crystal	space group	system	method	remark	result	measured
GaAlAsSb	R3m	-2% biaxial strain in the (0001) plane	PBE	without LO-TO splitting	highest Γ-point phonon frequency 330 1/cm	-
SbNbCl8	C2/m	at 0.5 GPa	PBE+D3(BJ)	-	a 10.94 Å; lattice constant b 5.075 Å; length of lattice vector c 10.48 Å; density 3.204 g/cm^3; average distance from each atom to its closest neighbor 2.412 Å; shortest Nb nearest-neighbour distance 2.291 Å	-
Ba<sub>2</sub>LaNbS<sub>6</sub>	C2/m	-0.8% biaxial strain in the (001) plane	HSE06@PBE	doubtful: the step to a band edge, which was taken from another method's bands, may not hold here	calculated electronic band gap 1.85 eV	-
KSrBr3	P4/mbm	on the lattice of KSrCl3	PET-OMAD-S (machine-learned potential)	-	elastic constant C<sub>44</sub> 4.58 GPa; VRH Poisson's ratio 0.406	-
Bi<sub>5</sub>Sb<sub>3</sub>Te<sub>12</sub>	Pm	-	PBEsol	-	calculated direct gap E<sub>g</sub>,dir 0.344 eV	-
Na2NiAlF7	Imma	-	PBE+U	-	a 7.147 Å; lattice constant b 10.16 Å; length of lattice vector c 7.429 Å	a = 7.07, b = 10.04, c = 7.31 Å (powder, on the paper's own axes)
MnCoAgSn	F-43m	+1.6% uniaxial strain along [111]	LDA	-	D(E) averaged from about 0.2 eV below to about 0.2 eV above E<sub>F</sub> 0.807 states/eV per atom; ⟨v<sub>F</sub>⟩ 3.479 10⁵ m/s; spin polarization P close to the Fermi level -28.82 %; maximum local spin moment 3.264 μ_B; strain energy per atom 1.148 meV per atom; σ (uniaxial, tension positive) 1.335 GPa	-
Sn2Ge3Si3	Cm	-	PET-MAD-S 1.6 (machine-learned potential)	-	ΔH<sub>f</sub> 0.10 eV per atom	-
NaCl-type gadolinium mononitride	-	-1.5% biaxial strain in the (001) plane	PBE	-	D(E) averaged from about 0.2 eV below to about 0.2 eV above E<sub>F</sub> 0.061 states/eV per atom; spin polarization P close to the Fermi level 70.71 %; maximum local spin moment 6.940 μ_B	GdN (Fm-3m): ordered moment 7 μB (film, 79.4 nm, for Gd, SQUID saturation magnetisation)
CsNa<sub>2</sub>FeO<sub>3</sub>	Pmmn	-	PBE+U	-	ΔH<sub>f</sub> -1.53 eV per atom	-
SnGe	P63mc	+1.6% uniaxial strain along [11-20]	PBE	-	a 4.389 Å; length of lattice vector c 7.180 Å; density 5.251 g/cm^3; average distance from each atom to its closest neighbor 2.689 Å; shortest Ge nearest-neighbour distance 2.689 Å; distance from Ge to its farthest first-shell neighbor 2.703 Å	-
rock-salt TaC	Fm-3m	-	SevenNet-0 (machine-learned potential)	-	modulus of rigidity (Hill average) 128.3 GPa; VRH-averaged elastic modulus E 339.3 GPa; energy difference ΔE with respect to the P-62m phase -415.0 meV per atom	shear modulus 221 GPa, Young's modulus 537 GPa (face-centered cubic)
ZrSnS<sub>2</sub>Se<sub>2</sub>	-	2D sheet, +1% uniaxial strain along a shortest lattice vector	LAK	-	calculated direct gap E<sub>g</sub>,dir 0.996 eV	-
Al<sub>7</sub>As<sub>6</sub>Sb	I-4m2	-	GFN1-xTB (tight binding)	without LO-TO splitting	highest Γ-point phonon frequency 391 1/cm	-
carbon (C)	Fd-3m	-3% uniaxial strain along [001], other dimensions held	LCBOP (force field)	-	wavenumber of the lowest-lying optical phonon at the Brillouin zone centre (negative if imaginary) 952.8 1/cm	-
Na5H7Se4O18	P-1	+2.4% biaxial strain in the (010) plane	r²SCAN	-	a 6.066 Å; lattice constant b 7.152 Å; length of lattice vector c 10.07 Å; density 2.950 g/cm^3; average distance from each atom to its closest neighbor 1.507 Å; shortest Na nearest-neighbour distance 2.272 Å	Na5H7Se4O18 (P-1): a = 5.954 Å (diffraction, on the paper's own axes)
ZrPtS<sub>4</sub>	P2/m	-4.5% biaxial strain in the (100) plane	PET-OMAD-S+D3(BJ) (machine-learned potential)	-	strain energy per atom 33.80 meV per atom; average in-plane stress (tensile positive) -6.901 GPa	-
Cs<sub>6</sub>OCl<sub>4</sub>	R-3c	on the lattice of Cs6OBr4	LAK	-	calculated direct gap E<sub>g</sub>,dir 2.139 eV	-
YAlN2	P4/mmm	-	PBE	-	ΔH<sub>f</sub> -1.00 eV per atom	-
Sc<sub>2</sub>InAl<sub>3</sub>N<sub>6</sub>	Cm	-1.5% biaxial strain in the (001) plane	PBEsol	-	V/N 9.9 Å3/atom	-
alpha-tin(II) sulfide	-	-1.2% biaxial strain in the (100) plane	rVV10	-	distance from Sn to its farthest first-shell neighbor 2.703 Å; strain perpendicular to the (100) plane 0.753 %	-
AlB5P6	Cm	+0.8% uniaxial strain along [100]	PBE	-	directionally averaged hole effective mass (harmonic mean) 0.306 mₑ; strain energy per atom 0.709 meV per atom; σ (uniaxial, tension positive) 2.237 GPa	-
Sc<sub>4</sub>InGaN<sub>6</sub>	C2/m	-	LDA	-	directionally averaged hole effective mass (harmonic mean) 0.534 mₑ	-
1T-SnSSe	-	-	MS2	doubtful: it includes the strain energy of another functional's geometry	ΔH<sub>f</sub> -0.43 eV per atom	-
GeSi<sub>3</sub>O<sub>8</sub>	P321	P321 order with 12% unlike pairs	PBE	-	ΔH<sub>f</sub> -2.50 eV per atom	-
calcium hydride chloride (CaHCl)	P6<sub>3</sub>/mmc	-	PBEsol	-	ΔH<sub>f</sub> -1.51 eV per atom	CaHCl (P4/nmm): formation enthalpy -504.2 kJ/mol (at 298 K)
Mn	Im-3m	-	PBE	-	V/N 11.0 Å3/atom	Mn (I-43m): volume 12.20 Å³/atom (diffraction)
HfPtS<sub>2</sub>Se<sub>2</sub>	Pm	-1% uniaxial strain along [010]	PBE+D3(BJ)	-	wavenumber of the lowest-lying optical phonon at the Brillouin zone centre (negative if imaginary) 76.41 1/cm	-
InHgAsS3	Cc	+0.75% biaxial strain in the (001) plane	PBE	-	calculated electronic band gap 0.89 eV	-
Mo<sub>9</sub>PtNiCu	P4mm	+1.6% biaxial strain in the (001) plane	MACE-MPA-0 (machine-learned potential)	-	strain energy per atom 2.913 meV per atom; average in-plane stress (tensile positive) 1.806 GPa	-
tantala (Ta<sub>2</sub>O<sub>5</sub>)	Pmmn	-	HSE06@PBE	-	calculated direct gap E<sub>g</sub>,dir 4.695 eV	Ta2O5 (Amm2): band gap 4.0 eV (powder, diffuse reflectance)
Cd<sub>3</sub>Se<sub>2</sub>Te	Cmc2<sub>1</sub>	-2.4% uniaxial strain along [100]	PET-OMAD-S+D3(BJ) (machine-learned potential)	-	wavenumber of the lowest-lying optical phonon at the Brillouin zone centre (negative if imaginary) 25.06 1/cm	-